formula, space group, case, theory, remark, result, experiment
hexagonal GaPdSr, P-6m2, -, SevenNet-l3i5 (machine-learned potential), -, "elastic stiffness constant C44 16.76 GPa; Hill-averaged Poisson ratio 0.392; longitudinal wave speed c_L in a polycrystal 3.507 km s⁻¹; speed of sound (shear waves, polycrystal) 1.476 km s⁻¹; elastic Debye temperature θ_D 169.1 K", -
tetragonal TiSi4C5, I-4, -, PBEsol, -, "elastic stiffness constant C33 321.2 GPa; elastic stiffness constant C44 150.4 GPa; Hill-averaged Poisson ratio 0.263; longitudinal wave speed c_L in a polycrystal 10.39 km s⁻¹; speed of sound (shear waves, polycrystal) 5.894 km s⁻¹; elastic Debye temperature θ_D 881.3 K", -
Ti2RhC, P63/mmc, -, PBEsol, -, bulk modulus K 212 GPa, -
Ca2Rh3Co2B4, Fmmm, -, r2SCAN+rVV10, -, formation energy from the elements -0.52 eV atom⁻¹, -
cubic BiRb2IO6, Fm-3m, -, GW (G0W0@HSE06), -, calculated minimum direct energy gap 3.689 eV, -
tetragonal NiFe3Ti8, P422, using the Zr8Fe3Ni cell parameters, HSEsol, -, calculated energy gap 0.00 eV, -
tetragonal BiTl3Se4, I4/mmm, -, LDA, -, "elastic stiffness constant C33 76.84 GPa; elastic stiffness constant C44 11.35 GPa; Hill-averaged Poisson ratio 0.359; longitudinal wave speed c_L in a polycrystal 2.931 km s⁻¹; speed of sound (shear waves, polycrystal) 1.376 km s⁻¹; elastic Debye temperature θ_D 154.6 K", -
hexagonal ZnTe, P63mc, strained +3.38% in shear between [1-100] and [11-20], SCAN+rVV10, -, energy relative to the unstrained structure 2.429 meV atom⁻¹; shear stress 0.882 GPa, -
trigonal ZnSr2BaSi2O8, P-3m1, -, HSE06, -, formation energy from the elements -2.87 eV atom⁻¹, -
chalcopyrite CuGaS2, I-42d, +0.75% biaxial strain in the (001) plane, GW (G0W0@HSE06), -, calculated energy gap 2.10 eV, "CuGaS2 (I-42d): band gap = 2.53 eV (with an exciton binding energy of 29 meV added, extrapolated to 0 K, by photoluminescence, on a single crystal)"
tetragonal PbHgCuAgTe4, I-4, -, HSE06, -, D(E) averaged from about 0.2 eV below to about 0.2 eV above E_F 0.079 states/eV per atom, -
K3ScCl6, R-3, -, LDA, -, elastic Debye temperature θ_D 176.4 K, -
tetragonal ordered AgGa2.5Al0.5, I4/mmm, -, PBEsol, -, formation energy from the elements 0.04 eV atom⁻¹, -
2H-MoTe2, -, -, RS-DDH, -, calculated minimum direct energy gap 1.280 eV, "smallest direct gap = 1.06 eV (roughly, as the A exciton's energy, at an unstated temperature, by spectroscopic ellipsometry, on exfoliated multilayer flakes)"
rhombohedral VMgI4, R-3m, uniaxial strain ε = +3.6% along [11-20], PBE0, "doubtful: the k-points may have missed a band edge, or a crossing of bands", calculated energy gap 4.36 eV, -
LiGaSeS, I212121, -, HSE06, -, calculated minimum direct energy gap 3.658 eV, -
rutile WO2, P42/mnm, -1% equibiaxial strain in (100), TM, -, volume 11.1 Å^3/atom, unstrained WO2 (P21/c): volume = 11.09 Å³/atom (diffraction)
orthorhombic Ti2WC3, Amm2, -, PET-OMat-S (machine-learned potential), -, formation energy from the elements -0.17 eV atom⁻¹, -
rhombohedral Al4FeLaGe2, R-3m, -, PBEsol, -, volume 19.2 Å^3/atom, -
monoclinic CaSrBa2Se4, P2/m, -, WC, -, volume 31.4 Å^3/atom, -
monoclinic Pb2CuAs3, Cc, +3% equibiaxial strain in (010), PET-MAD-S 1.6 (machine-learned potential), -, energy relative to the unstrained structure 12.77 meV atom⁻¹; mean in-plane stress σ_∥ (positive = tensile) 2.412 GPa, -
BaSrAu4Ag2Zn4, C2/m, -, r2SCAN+SOC, -, D(E) averaged from about 0.4 eV below to about 0.4 eV above E_F 0.337 states/eV per atom, -
hexagonal SnPbS2, P63mc, -, rVV10, doubtful: it relaxed to a cell whose proportions differ from the given one's by over 8%, formation energy from the elements -0.49 eV atom⁻¹, -
monoclinic Au2AgTeSe3I, Cm, "uniaxial ε_[001] = +3%, ε_⊥ = 0", r2SCAN+SOC, -, energy relative to the unstrained structure 2.335 meV atom⁻¹; uniaxial tensile stress (negative in compression) 0.845 GPa, -